Crystal  Space group  Case  Theory  Result  experiment
(011̄8)-oriented Sc₄SbS₃ surface  R3̄m  -  r2SCAN+rVV10  surface energy γ 0.72 J/m^2  -
Th₅GeSe₄  Immm  -  r2SCAN+rVV10  V/N 26.4 A^3/atom  -
(213̄3)-oriented Nb₂W₃Mo₄ surface  P3̄m1  -  DFT (r2SCAN)  surface energy γ 3.29 J/m^2  -
Er₃PdGe₃  C2/m  -  DFT (r2SCAN)  ρ_calc 9.49 g/cc; E_hull (compound itself excluded from the hull) 1 meV per atom; N(E_F) 0.39 per eV per atom  -
scandium phosphide  P6₃/mmc  -  DFT (r2SCAN)  calculated band-gap energy 0.00 eV  ScP (Fm-3m): band gap = 1.1 eV (p to d gap)
Ag₂HgSiTeS₃  Cm  -  r2SCAN+rVV10  total magnetic moment per atom 0.00 μ_B/atom  -
orthorhombic zinc germanium nitride  -  no spin  DFT (r2SCAN)  calculated E_g (direct) 2.30 eV  ZnGeN2 (beta-NaFeO2-type orthorhombic, Pna21): band gap = 3.4 eV (powder, UV-vis diffuse reflectance)
YHf₃Ir₂  Pmc2₁  -  DFT (r2SCAN)  G-modulus 42 GPa; modulus of elasticity 113 GPa  -